AgMg₂InTe₄ (No. 121) / r2SCAN+rVV10 / density ρ: 4.86 g/cm3 / signed distance to the hull of all other phases (positive above): 9 meV/atom / cohesive energy per atom: 3.10 eV/atom
ordered Cd₀.₅Zn₀.₅S (No. 115) / HSE / calculated E_gap: 2.52 eV
O1-nickel dioxide / r2SCAN+U+rVV10 / magnetization M: 0.00 μ_B/atom
trinickel boride (No. 62) / r²SCAN / volume per atom: 9.1 Å³ per atom; vs expt.: volume = 9.48 Å³/atom (293 K, diffraction)
ordered Ga₀.₇₅Al₀.₂₅N (No. 31) / HSE / calculated E_gap: 3.82 eV; vs expt.: Ga0.75Al0.25N (alloy, P63mc): band gap = 3.95 eV (film, 106 nm, 300 K, spectroscopic ellipsometry)
AuInO₂ (No. 194) / r²SCAN / density ρ: 9.68 g/cm3 / signed distance to the hull of all other phases (positive above): 26 meV/atom / cohesive energy per atom: 4.05 eV/atom
CaNi₄B (No. 191) / r2SCAN, Reuss's bound at 300 K / BR (300 K, r2SCAN): 140.8 GPa
Ca₂ZnSi (No. 11) / r²SCAN / density ρ: 2.92 g/cm3 / signed distance to the hull of all other phases (positive above): 27 meV/atom / cohesive energy per atom: 3.03 eV/atom / electronic density of states at the Fermi level N(EF): 0.12 per eV per atom
Gd₄CoCd (No. 216) / r²SCAN / density ρ: 8.43 g/cm3 / signed distance to the hull of all other phases (positive above): -5 meV/atom / cohesive energy per atom: 3.81 eV/atom / electronic density of states at the Fermi level N(EF): 0.66 per eV per atom
Ga2Ti5N3 (R-3m), (01-15) surface / r²SCAN / surface energy γ: 1.89 J m⁻²
copper molybdate-III, transition: Néel / r2SCAN+U fit to orders / MFA antiferromagnetic transition temperature T_N by energy-mapping analysis: 56 K / Curie-Weiss temperature from energy mapping: -39 K / spin-wave bandwidth from exchange constants fitted to magnetic orderings: 37 meV / spin-wave velocity vsw from exchange constants fitted to different magnetic orders: 18.6 km s⁻¹
iron orthosilicate (No. 62) / r2SCAN+U / calculated smallest valence-to-conduction band separation at the same k-point: 2.57 eV
Li₂Nd₃In₄ (No. 12), (110) surface / r²SCAN / surface energy γ: 0.91 J m⁻²
PtSnSi (R-3m), element: Sn / r2SCAN+rVV10 / span of ¹¹⁹Sn chemical isomer shifts among the tin sites: 0.00 mm/s / ¹¹⁹Sn quadrupole splitting: 0.01 mm/s
Co₂MnSi (No. 44), (001) surface / r²SCAN / surface energy γ: 2.05 J m⁻²
Fe₁₃Ir₃ (No. 123) / r²SCAN / density ρ: 10.85 g/cm3 / signed distance to the hull of all other phases (positive above): -3 meV/atom / cohesive energy per atom: 5.26 eV/atom / electronic density of states at the Fermi level N(EF): 0.42 per eV per atom
Nb₄AlC₂ (No. 194), (101̄1) surface / GGA-PBEsol / surface energy γ: 2.72 J m⁻²
AgMgGaTe₃ (No. 8), (112) surface / r²SCAN / surface energy γ: 0.31 J m⁻²
lithium nitrate (No. 167) / HSE / calculated E_gap: 5.20 eV
Mn2AlC (P63/mmc) / r²SCAN / density ρ: 5.47 g/cm3 / signed distance to the hull of all other phases (positive above): -6 meV/atom / cohesive energy per atom: 4.62 eV/atom / electronic density of states at the Fermi level N(EF): 0.33 per eV per atom
MgVO₃ (No. 63) / r2SCAN+U / bulk modulus: 120 GPa
Ni2Ga (P63/mmc), (11-20) surface, no spin / r²SCAN / electron work function: 4.91 eV
rock-salt GeSe (Fm-3m) / r²SCAN / bulk modulus: 63 GPa; vs expt.: GeSe (Pnma): bulk modulus = 37.9 GPa
MgCoGa (No. 63) / r²SCAN / maximum local magnetic moment: 1.50 μB / magnetic polarization J: 0.36 T / magnitude of the spin polarisation P at the Fermi energy: 22 % / energy of the lowest non-ferromagnetic order relative to the ferromagnetic state: 7 meV per magnetic atom